DFT results

ScIrRuB2 in I-4m2 by DFT (LDA) -> N(E) within ~0.2 eV of E$_{F}$ 0.364 states/eV per atom
Sc$_{3}$As$_{2}$Se in P$\bar{3}$m1, under uniaxial strain of +1.5% in the [11$\bar{2}$0] direction by SCAN -> N(E) within ~0.2 eV of E$_{F}$ 0.279 states/eV per atom, energy difference ΔE with respect to the unstrained lattice 1.503 meV/atom, applied uniaxial stress (σ > 0 for tension) 2.030 GPa
In$_{2}$GaP$_{2}$As in Cm by optB88-vdW (remark: doubtful: it includes the strain energy of another functional's geometry) -> heat of formation -0.26 eV per atom
V$_{3}$IrRh in Cmmm by optPBE-vdW -> N(E) within ~0.4 eV of E$_{F}$ 1.048 states/eV per atom
ErAsO$_{4}$ in I4$_{1}$/a by DFT (PBEsol) -> maximum site-projected spin moment 2.868 μB
Hf$_{2}$ZrSnS$_{8}$ in C2/m by rev-vdW-DF2 -> relative energy vs. P2 ordering 0.004 meV/atom
La4SnPbGe4 in P4/m by WC -> N(E) within ~0.2 eV of E$_{F}$ 0.470 states/eV per atom
LiAgC$_{2}$ in P$\bar{6}$m2 by DFT (PBEsol) -> conduction-band effective mass 0.30 m_e
Au2CuIn in I4/mmm by hybrid DFT (HSE06) -> heat of formation -0.15 eV per atom
AgAuGa$_{2}$Se$_{4}$ in I$\bar{4}$ by SG4 -> theoretical electronic band gap 0.00 eV
RbMgAgTe$_{2}$ in I$\bar{4}$m2 by WC -> conduction-band effective mass 0.16 m_e
Mg$_{2}$LaBiO$_{6}$ in R3 by MS0 -> conduction-band effective mass 0.56 m_e
Mg2SnSiN4 in I-4, +2% uniaxial strain along [001], other dimensions held by DFT (PBEsol) -> theoretical electronic band gap 2.00 eV
MnO in Cm, at 6 GPa by DFT (r2SCAN) -> maximum site-projected spin moment 4.292 μB [experiment: MnO (Fm-3m) at ambient pressure: ordered moment = 5 μB (for Mn, neutron diffraction)]
VWB4 in Pmmm by DFT (LDA) -> N(E) within ~0.2 eV of E$_{F}$ 0.458 states/eV per atom
cubic perovskite LaScO3 in Pm-3m by DFT (r2SCAN) -> volume per atom 13.3 Å³ per atom [experiment: LaScO3 (Pnma): volume = 13.31 Å³/atom (diffraction)]